DFT results

We ran SevenNet-l3i5+D3(BJ) (machine-learned potential) on Al4As3Sb (Cm) and found that its Θ_D (elastic) is 301.1 K.

When Mg4Zn3O7 (R-3m) (R-3m order with 43% unlike pairs) is calculated with rigid-ion Morse (force field), the Θ_D (elastic) is 711.4 K.

We ran revPBE+D3 on fluorite-type HgF2 and found that its Θ_D (elastic) is 236.0 K.

We ran DFT (r2SCAN) on Zn4ScNaAs4 (P2/m, No. 10) and found that its Θ_D (elastic) is 340.6 K.

When hexagonal close-packed Ni is calculated with MEAM (force field), the Θ_D (elastic) is 487.4 K. When Ni (Fm-3m) is measured, the Debye temperature is 440 K (calorimetric).

We ran DFT-PBEsol on Zr2SrCaO6 (Cmmm, No. 65) and found that its Θ_D (elastic) is 601.5 K.

When TaCuO3 (R-3c, No. 167) is calculated with MACE-MPA-0+D3(BJ) (machine-learned potential), the Θ_D (elastic) is 424.1 K.

When GaInN2 (P3m1, No. 156) is calculated with DFT-PBEsol, the Θ_D (elastic) is 460.6 K.

When Ti5HfN6 (P-1, No. 2) is calculated with DFT-PBE (remark: doubtful: it relaxed to a cell whose proportions differ from the given one's by over 8%), the Θ_D (elastic) is 773.5 K.

We ran DFT-PBE on AlB2-type MgB2 (P6/mmm, No. 191) and found that its Θ_D (elastic) is 1025 K. Measurements on it find a Debye temperature of 750 K (AlB2 type, calorimetric, specific heat).

When TiSiO4 (Cmmm, No. 65) (lattice parameters set to SnSiO4 values) is calculated with DFT-PBEsol, the Θ_D (elastic) is 863.3 K.

We ran rev-vdW-DF2 on SnC3 (P-4m2) and found that its Θ_D (elastic) is 616.1 K.

When fcc Co is calculated with DFT (r2SCAN), the Θ_D (elastic) is 523.2 K. As measured, it has a Debye temperature of 410 K (cubic).

We ran DFT (r2SCAN) on Ca3SiSe (Imma, No. 74) and found that its Θ_D (elastic) is 252.5 K.

We ran DFT-PBE on α-cristobalite SiO2 and found that its Θ_D (elastic) is 559.1 K. Measurements on it find a Debye temperature of 475 K (α-cristobalite, calorimetric, low-temperature limit, approximate).

When L12 FeNi3 (Pm-3m, No. 221) is calculated with PW91, the Θ_D (elastic) is 488.6 K. In the lab, FeNi3 (phase not stated) shows a Debye temperature of 400 K (calorimetric, approximate value, specific heat).

When AlScSi2O7 (C2, No. 5) is calculated with DFT-PBE, the Θ_D (elastic) is 711.7 K.

We ran PET-OMAD-S (machine-learned potential) on SnTe (P63/mmc) (started as NiAs type) and found that its Θ_D (elastic) is 144.2 K. Experimentally, SnTe (rock salt, Fm-3m) has a Debye temperature of 150 K (300 K).

We ran PET-OMat-S (machine-learned potential) on InAl3N2P2 (Pm) and found that its Θ_D (elastic) is 512.8 K.

When Sn2Si3CGe4 (Imm2, No. 44) is calculated with PET-OMAD-S (machine-learned potential), the Θ_D (elastic) is 281.9 K.

When Bi2Pd (I4/mmm) is calculated with r2SCAN+rVV10, the Θ_D (elastic) is 136.5 K. In the lab, it shows a Debye temperature of 138 K (tetragonal beta phase, single crystal, calorimetric, relaxation calorimetry).

We ran revPBE on NaBr (P63/mmc) (started as P-62m) and found that its Θ_D (elastic) is 186.4 K. In the lab, NaBr (NaCl structure, Fm-3m) shows a Debye temperature of 224 K (298 K, from elastic constants).

We ran MACE-MPA-0 (machine-learned potential) on zinc blende ScN and found that its Θ_D (elastic) is 478.9 K. Measurements on ScN (Fm-3m) find a Debye temperature of 721 K.

When Al4GaAs5 (Cm, No. 8) is calculated with MACE-MPA-0 (machine-learned potential), the Θ_D (elastic) is 347.7 K.